Q: What does DFT-PBE give for ordered LiCl0.75Br0.25 (P4/mmm, tetragonal) (remark: doubtful: it includes the strain energy of another functional's geometry)?
A: The heat of formation is -1.54 eV atom⁻¹.

Task: estimate the DFT-PBE result for Pb4Sn2Ta2O13 (Imm2, orthorhombic).
Answer: electron band mass 0.35 m₀

Task: estimate the DFT-PBEsol result for In3Ag5O4 (C2/m) (remark: doubtful: it includes the strain energy of another functional's geometry).
Answer: heat of formation -0.18 eV atom⁻¹

Q: What does DFT (LDA) give for MoAl (Cmmm, orthorhombic)?
A: The average volume per atom is 14.7 Å³ per atom.

Q: What does DFT-PBEsol give for CaCu5-type YCo5?
A: The a is 4.834 Å, the lattice constant c is 3.894 Å, the crystal density is 8.083 g/cc and the average nearest-neighbor distance ⟨dNN⟩ is 2.461 Å.
In experiments on it, a = 4.928, c = 3.992 Å (CaCu5 type) and the density is 7.6 g/cm³ (X-ray density).

Q: What does GW (G0W0@PBE) give for zinc-blende ZnTe?
A: The calculated energy band gap is 2.29 eV.
Experiment gives it a band gap of 2.26 eV (cubic, 300 K).

Task: estimate the GW (G0W0@PBE) result for ordered Cd0.25Zn0.75O (Amm2, orthorhombic) (under biaxial strain of +4.5% in the (001) plane).
Answer: calculated energy band gap 0.77 eV
Experimentally, Cd0.25Zn0.75O (alloy, P63mc) has a band gap of 2.46 eV (film, near-band-edge luminescence).

Task: estimate the HSE06@PBE result for NaH6TeO6F (R3, rhombohedral) (-2.4% axial strain in the [0001] direction).
Answer: calculated minimum direct energy gap 5.713 eV

Q: What does DFT-PBEsol give for Cu2CdZnO4 (P4/mmm)?
A: The calculated energy band gap is 0.00 eV.

Q: What does DFT (LDA) give for NbVO4 (Cmmm)?
A: The calculated energy band gap is 0.00 eV.

Q: What does DFT-PBE give for SnSi2 (I-4m2, tetragonal) (under biaxial strain of -2.25% in the (001) plane)?
A: The calculated minimum direct energy gap is 0.332 eV.

Q: What does DFT-PBEsol give for scandium aluminate (C2/m, monoclinic) (under biaxial strain of -1.6% in the (001) plane)?
A: The energy difference ΔE with respect to the unstrained lattice is 6.538 meV atom⁻¹ and the mean biaxial stress (tension positive) is -5.571 GPa.

Task: estimate the DFT-PBE result for AuInSn3 (Cc, monoclinic).
Answer: calculated energy band gap 0.00 eV

Task: estimate the DFT (r2SCAN) result for A15 Mo3Si (Pm-3n).
Answer: average volume per atom 14.6 Å³ per atom
Experimentally, it has a volume of 14.61 Å³/atom (diffraction).

Q: What does EAM (force field) give for FePd2PtNi4 (P4mm, tetragonal)?
A: The bulk modulus B0 is 174 GPa.

Q: What does DFT-PBEsol give for bismuth tetroxide (P42/mnm, tetragonal) (+1.2% axial strain in the [001] direction)?
A: The electronic density of states near the Fermi level (within about 0.2 eV) is 0.371 states/eV per atom, the energy difference ΔE with respect to the unstrained lattice is 0.950 meV atom⁻¹ and the axial stress under uniaxial loading (tensile positive) is 1.974 GPa.

Q: What does DFT-PBE give for In3Ga3NSb5 (Cm, monoclinic)?
A: The heat of formation is -0.02 eV atom⁻¹.

Q: What does DFT (LDA) give for SiGe (R-3m) (+0.5% uniaxial strain along [0001])?
A: The average lateral strain is -0.086 %.

Q: What does DFT-PBE give for Ca2FeNiO6 (P4/mmm, tetragonal)?
A: The magnetic moment per atom is 0.36 μB/atom.

Task: estimate the non-SCC DFTB (tight binding) result for SiO2 (P6322) (+1.2% biaxial strain in the (10-10) plane).
Answer: average volume per atom 15.1 Å³ per atom
In the lab, unstrained SiO2 (P3221) shows a volume of 12.55 Å³/atom (diffraction).

Q: What does hybrid DFT (HSE06) give for ScIn2GaO6 (R3, rhombohedral)?
A: The calculated minimum direct energy gap is 4.181 eV.

Q: What does DFT-PBE give for HfNb2Mo3N6 (P3m1, trigonal)?
A: The electronic density of states near the Fermi level (within about 0.4 eV) is 0.396 states/eV per atom.

Task: estimate the rSCAN result for CoNiAl2 (Cmmm).
Answer: electronic density of states near the Fermi level (within about 0.2 eV) 0.591 states/eV per atom

Q: What does DFT-PBE give for PbRe2O6 (R-3m) (+2.4% uniaxial strain along [0001])?
A: The a is 10.61 Å, the lattice constant c is 11.58 Å, the crystal density is 8.944 g/cc, the average nearest-neighbor distance ⟨dNN⟩ is 2.006 Å, the distance from rhenium to the closest atom in its first coordination shell is 1.885 Å and the d_max from Re to its first coordination shell is 2.072 Å.
In experiments on unstrained PbRe2O6 (rhombohedral phase I, R-3m), a = 10.37, c = 11.118 Å (300 K, hexagonal setting, powder XRD).

Task: estimate the DFT (LDA) result for ordered PbS0.25Se0.75 (P4/mmm, tetragonal) (remark: doubtful: it includes the strain energy of another functional's geometry).
Answer: heat of formation -0.52 eV atom⁻¹

Q: What does DFT-PBE give for CuBiOTe (P4/nmm) (-3% uniaxial strain along [001])?
A: The average volume per atom is 19.8 Å³ per atom.

Task: estimate the PBE0@PBE result for a sheet of WSSe (+3% uniaxial strain in its plane, at right angles to a shortest lattice vector, other dimensions held).
Answer: calculated energy band gap 2.71 eV

Q: What does PBE+U give for Cr4MnO10 (C2/m)?
A: The maximum site-projected spin moment is 3.520 μB.

Task: estimate the PET-MAD-S 1.6 (machine-learned potential) result for Hf5CN4 (R-3m, rhombohedral) (remark: without LO-TO splitting).
Answer: maximum zone-center phonon frequency (no LO-TO splitting) 591 1/cm

Q: What does rev-vdW-DF2 give for AuFeOS (R3m, rhombohedral) (under biaxial strain of +2.4% in the (0001) plane)?
A: The average volume per atom is 15.1 Å³ per atom.

Q: What does DFT-PBE give for LiAgCu (Imma, orthorhombic)?
A: The average volume per atom is 16.6 Å³ per atom.

Q: What does DFT-PBE give for SnGeSi2O8 (C2) (remark: without LO-TO splitting)?
A: The maximum zone-center phonon frequency (no LO-TO splitting) is 1059 1/cm.